Computed values

hexagonal La2O3 (P-3m1) by vdW-DF2 -> E_f -3.83 eV per atom [experiment: formation enthalpy = -428.7 kcal/mol (hexagonal, 298.15 K)]
HfTiV2O8 (C222, No. 21) by PW91 (remark: doubtful: it includes the strain energy of another functional's geometry) -> E_f -2.85 eV per atom
fct PtFe by AM05 (remark: doubtful: it includes the strain energy of another functional's geometry) -> E_f -0.20 eV per atom [experiment: formation enthalpy = -45.9 kJ/mol (give or take 0.02)]
HCdOCl (P6_3mc, No. 186) by PBE (remark: doubtful: it includes the strain energy of another functional's geometry) -> E_f -1.10 eV per atom [experiment: formation enthalpy = -119 kcal/mol (298 K)]